{"compound": "PbTi2O5", "space_group": "Pmmn", "method": "GW (G0W0@PBE)", "calculated minimum direct band gap [eV]": 4.654}
{"compound": "Zn₂GaNO₂", "space_group": "Cmc2₁, No. 36", "method": "vdW-DF-cx", "E_form [eV/atom]": -1.40}
{"compound": "CoNi3Te4O4", "space_group": "I4mm", "method": "DFT (PBEsol)", "mean atomic volume [Å³/atom]": 17.5}
{"compound": "Sn₂HfGeP₄", "space_group": "Cm, No. 8", "method": "DFT (r2SCAN)", "me* [m₀]": 0.54}
{"compound": "Hf₂TiS₆", "space_group": "P3̄m1, No. 164", "method": "rev-vdW-DF2", "remark": "without LO-TO splitting", "highest optical phonon frequency at Γ [cm-1]": 347}
{"compound": "NiAs-type TiS", "method": "MACE-MPA-0 (machine-learned potential)", "lowest Γ-point phonon frequency excluding acoustic modes (imaginary reported as negative) [cm-1]": 199.2}
{"compound": "Cd5SeTe4", "space_group": "R3m", "system": "-1% biaxial strain in the (0001) plane", "method": "Stillinger-Weber (force field)", "mean atomic volume [Å³/atom]": 32.2}
{"compound": "base-centered orthorhombic (BCO) NiTi", "system": "-1.5% biaxial strain in the (001) plane, other dimensions held", "method": "MACE-MPA-0 (machine-learned potential)", "E(ε) − E(0) [meV/atom]": 5.637, "mean in-plane stress σ∥ (positive = tensile) [GPa]": -4.466}
{"compound": "RbICl₂", "space_group": "P6₃/mmc, No. 194", "method": "r2SCAN+D4", "remark": "doubtful: it includes the strain energy of another functional's geometry", "E_form [eV/atom]": -1.35, "observed": "RbICl2 (Pnma): formation enthalpy -491.3 kJ/mol (powder, reaction calorimetry with aqueous silver nitrate)"}
{"compound": "tetragonal Heusler Rh₂CoSb", "method": "DFT (PBEsol)", "E_form [eV/atom]": -0.18}
{"compound": "Mg₃Hg₂ZnS₆", "space_group": "P3m1, No. 156", "method": "r2SCAN+SOC", "mean atomic volume [Å³/atom]": 23.2}
{"compound": "LaAuZn₂Al", "space_group": "Imm2, No. 44", "method": "PET-OMat-S (machine-learned potential)", "K0 [GPa]": 76}